Computed values

* cubic W3Mo (Fm-3m, #225): DFT (LDA) (remark: doubtful) density of states N(E) averaged over approximately EF ± 0.2 eV 0.503 states/eV per atom
* Mn2GaC (C2/m): DFT (LDA) density of states N(E) averaged over approximately EF ± 0.2 eV 0.883 states/eV per atom, mean Fermi speed 2.201 10⁵ m/s, spin polarization near the Fermi level -42.56 %, largest local magnetic moment (spin contribution) 1.823 μB; vs experiment: Mn2GaC (P63/mmc): ordered moment = 1.51 μB (film, 150 nm, for Mn, 300 K, neutron diffraction)